Formula; Symmetry; System; experiment; Functional; Calculated energy band gap [eV]
ZnHg₅S₂Te₄; P3m1; cell parameters taken from CdHg₅S₂Te₄; -; DFT-LDA; 0.0
Zn₂AlNS₂; Cmc2₁; -; -; hybrid DFT (HSE06); 3.7
D0a TaNi₃; -; biaxially strained by -1% in the (001) plane; -; DFT (r2SCAN); 0.0
In₂GaAl₅N₈; Cm; -; -; hybrid DFT (HSE06); 3.1
AuGaSe2; P-4m2; -; -; r2SCAN0; 0.8
RaMgSbH; P3m1; on the lattice of RaMgAsH; -; DFT (r2SCAN); 2.2
SnPb₄S₂Te₃; I4mm; -; -; hybrid DFT (HSE06); 0.3
PSF₃; Pmn2₁; at p = 2 GPa; -; HLE17; 5.3
Cs6OSe2; P-3m1; at 1.5 GPa; -; hybrid DFT (HSE06); 3.0
CsBiSSe; R3m; -0.8% biaxial strain in the (0001) plane; -; DD-r2SCANH; 2.1
Ga7AlTeSe7; P3m1; +1% uniaxial strain along [1-100]; -; DD-RSH-CAM; 1.7
Cr7Ge; Pm-3; +2% biaxial strain in the (111) plane, other dimensions held; -; HISS; 0.0
In₄NP₂As; I4̄2m; -; -; HISS; 0.7
Na₂MgGeS₄; I4̄2m; -; -; hybrid DFT (HSE06); 3.8
MgHf5; P-62m; -; -; SCAN; 0.0
pyrite-type ZnO₂; -; uniaxial strain ε = +3% along [110]; ZnO2 (Pa-3): band gap = 4.6 eV (nanostructure, optical absorption); hybrid DFT (HSE06); 4.3
CaZrSe₃; Pnma; -; -; hybrid DFT (HSE06); 1.1
Ag₃Te₆BrCl₂; P1; -; -; DFT-LDA; 0.0
W₂Ru; P3̄m1; cell parameters taken from V₂Ru; -; vdW-DF; 0.0
YNiAu₄; F4̄3m; -; -; hybrid DFT (HSE06); 0.0
Mg₄HgO₅; C2/m; -; -; hybrid DFT (HSE06); 2.8
Sr2CoAl; R3m; on the lattice of Sr2PdAl; -; hybrid DFT (HSE06); 0.0
Na₂InFeO₄; P2/m; -; -; hybrid DFT (HSE06); 3.5
TiPtAl₂; P4/mmm; -; -; hybrid DFT (HSE06); 0.0
MgGe₂ZnO₄; Pmm2; -; -; HSE06+D3(BJ); 0.9
HfCuIr2Co2Al2; P-4m2; +1.5% biaxial strain in the (001) plane; -; DFT (r2SCAN); 0.0
CdAuP; P63/mmc; -; -; DFT-LDA; 0.0
Al₃N₂As; I4̄m2; biaxially strained by +1.5% in the (001) plane; -; hybrid DFT (HSE06); 0.6
Y3Ru2Zn4; C2/m; -; -; DFT-LDA; 0.0
ScCsTe2O8; P-3m1; on the lattice of ScCsSe2O8; -; hybrid DFT (HSE06); 4.9
WNi2; I4/mmm; -; -; PBEsol+DMFT; 0.0
V2Au; C2/m; -0.5% biaxial strain in the (100) plane; -; DFT (PBEsol); 0.0